Calculated properties

## ZrCoGe in P4/nmm
r²SCAN results
density of states within about 0.2 eV of the Fermi level: 0.765 states/eV per atom

## SnPb$_3$S$_8$ in P422
HSE results
remark: doubtful: it includes the strain energy of another functional's geometry
energy of mixing from PbS2 and SnS2 in the I4/mcm structure: 0.921 meV/atom

## PbGe$_2$Br$_6$ in C2/m
LDA results
remark: doubtful: it relaxed to a cell whose proportions differ from the given one's by over 8%
shear modulus (Hill average): 5.18 GPa
Young's modulus (Hill average): 13.58 GPa
Poisson's ratio (Hill average): 0.312
longitudinal speed of sound in a polycrystal: 2.092 km/s
transverse speed of sound in a polycrystal: 1.093 km/s

## Ge$_2$Nb$_4$GaSiSb$_4$ in I$\bar{4}$2m
WC+SOC results
calculated band gap: 0.00 eV

## ordered HgSn$_{0.5}$Si$_{0.5}$P$_2$ in I$\bar{4}$
r²SCAN results
remark: doubtful
mean lattice thermal conductivity at 300 K: 2.412 W/(m K)
lattice thermal conductivity along the c axis at 300 K: 2.068 W/(m K)
mean lattice thermal conductivity at 300 K with a single isotope of each element: 2.440 W/(m K)

## layered perovskite LiLaTiO$_4$
GGA-PBEsol results
remark: without LO-TO splitting
highest zone-center phonon frequency: 841 cm⁻¹

## CoNiTe$_2$O$_2$ in P4mm, +1.2% biaxial strain in the (001) plane
PBEsol+SOC results
density of states within about 0.2 eV of the Fermi level: 0.693 states/eV per atom
largest spin moment on one atom: 0.469 μB
largest orbital moment on one atom, in size: 0.072 μB

## Rb4BeAs2 in R-3m
SevenNet-l3i5 (machine-learned potential) results
bulk modulus: 13 GPa

## ScZn$_2$ in P$\bar{6}$2m
HSE results
volume: 17.5 Å³ per atom

## Sc$_6$As$_2$PS$_3$ in C2/m
r²SCAN results
density of states within about 0.4 eV of the Fermi level: 0.390 states/eV per atom
highest zone-centre vibration of the computed cell: 337.8 cm⁻¹
energy of mixing from Sc2AsS and Sc2PS in the R-3m structure: 1.248 meV/atom

## SrMgPt$_2$Ga$_4$ in Amm2
PET-OMat-S (machine-learned potential) results
volume: 19.6 Å³ per atom

## LaYO2BrI in Imm2
vdW-DF-cx results
volume: 22.4 Å³ per atom

## silicon phosphide in R$\bar{3}$m
sX-LDA results
calculated smallest direct gap: 2.328 eV
expt.: SiP (Cmc21): band gap 1.71 eV

## ordered Mg$_{0.75}$Zn$_{0.25}$O in Pmmm, at 8 GPa
r²SCAN results
mean lattice thermal conductivity at 300 K: 29.77 W/(m K)
mean lattice thermal conductivity at 300 K with a single isotope of each element: 31.32 W/(m K)

## MgAu$_2$Al in P4/mmm
r²SCAN results
volume: 16.6 Å³ per atom

## cadmium metaborate in Cccm, +0.8% uniaxial strain along [100]
HSE06+BSE results
refractive index at 589 nm with excitons: 1.879